[r2SCAN+rVV10] monoclinic Sn5Sr19Te24 in Pm, no. 6: volumetric mass density = 5.07 g/cm3, decomposition energy (negative if stable) = 19 meV atom⁻¹, energy of cohesion = 4.04 eV atom⁻¹
[r2SCAN+rVV10 with independent particles and r2SCAN+rVV10's gap, where absorption reaches 1 per μm] orthorhombic GeSSe in Pmmn, no. 59 (remark: by direct transitions alone, 0.83 eV above the indirect gap): optical absorption edge taken at α = 1 μm⁻¹ = 1.25 eV
[HSE] orthorhombic BiNaNb2O7 in P212121, no. 19: magnetic moment per atom = 0.00 μ_B/atom
[Boltzmann equation in PET-MAD (on a structure that the potential relaxed and DFT didn't)] rhombohedral AsLaOZn in R-3m, no. 166, temperature: 300: mean phonon thermal conductivity κ_ph at 300 K from the Peierls-Boltzmann equation with a learned interatomic potential = 5.80 W m-1 K-1, MLIP-BTE lattice thermal conductivity κ_L in the best-conducting direction at 300 K = 6.90 W m-1 K-1, lowest directional lattice thermal conductivity at 300 K from the Boltzmann transport equation with a machine-learning interatomic potential = 3.70 W m-1 K-1, ratio of maximum to minimum directional lattice thermal conductivity at 300 K from the Boltzmann transport equation with a machine learning interatomic potential = 1.88, direction-averaged LTC in the isotopically pure limit at 300 K (MLP-based phonon BTE) = 5.90 W m-1 K-1, avg. phonon linewidth/frequency (300 K, BTE, ML potential) = 2.3 %
[r2SCAN+rVV10] VO2F·H2O in Cm: volumetric mass density = 2.82 g/cm3, decomposition energy (negative if stable) = 54 meV atom⁻¹, energy of cohesion = 4.66 eV atom⁻¹
[GGA-PBEsol] tetragonal HfTaTc in I4mm, no. 107: ω_ln = 16.6 meV, λ × mean-squared phonon energy = 97 meV²
[r2SCAN+rVV10 with independent particles and HSE06's gap] Li2GeSeS2 in Cmc21: high-frequency dielectric constant ε_∞ in the independent-particle approximation = 4.85, Abbe number (ν_d) = 15.1, polarization anisotropy of the absorption onset = 0.28 eV, optical absorption coefficient α at 589 nm = 0.00 per μm
[optB88-vdW] monoclinic S6TaW2 in Cm, no. 8: E_form = -0.97 eV atom⁻¹
[r2SCAN+rVV10] Cs2NaBi in P63/mmc: volumetric mass density = 4.45 g/cm3, decomposition energy (negative if stable) = -6 meV atom⁻¹, energy of cohesion = 1.84 eV atom⁻¹
[r²SCAN] rhombohedral MoO6Rb2Se in R3m, no. 160: volumetric mass density = 4.58 g/cm3, decomposition energy (negative if stable) = 84 meV atom⁻¹, energy of cohesion = 4.43 eV atom⁻¹
[G0W0@r2SCAN] Li4Sc2Si2O9 in P1: minimum vertical band gap from one-shot GW with spin-orbit coupling = 7.68 eV, calculated difference between the direct and fundamental band gaps (G0W0+SOC) = 0.06 eV
[optB86b-vdW] demicheleite-(Br) (bismuth sulfide bromide) in Pnma, no. 62: volumetric mass density = 6.51 g/cm3, decomposition energy (negative if stable) = -34 meV atom⁻¹ [measured: density = 6.83 g/cm³ (298 K, X-ray)]
[r²SCAN] orthorhombic Ge3Hf3Mo2Re in Amm2, no. 38: mean atomic volume = 16.8 Å^3/atom
[r²SCAN] orthorhombic CdLi2O4Si in Pnma, no. 62: mean atomic volume = 11.0 Å^3/atom [measured: volume = 11.11 Å³/atom (diffraction)]
[r2SCAN+rVV10] Hg3Se2Cl2 in I213: orientation-averaged dn/dp = 43.81 10⁻³ per GPa, maximum acousto-optic figure of merit M_2 for longitudinal waves = 165.5 10⁻¹⁵ s³/kg, highest value of the Brillouin figure n⁷p²/(ρv) = 1224.8 10⁻⁹ m² s/kg
[GGA-PBEsol] ThBiSb in I4/mmm: λ × mean-squared phonon energy = 29 meV², ω_ln = 8.9 meV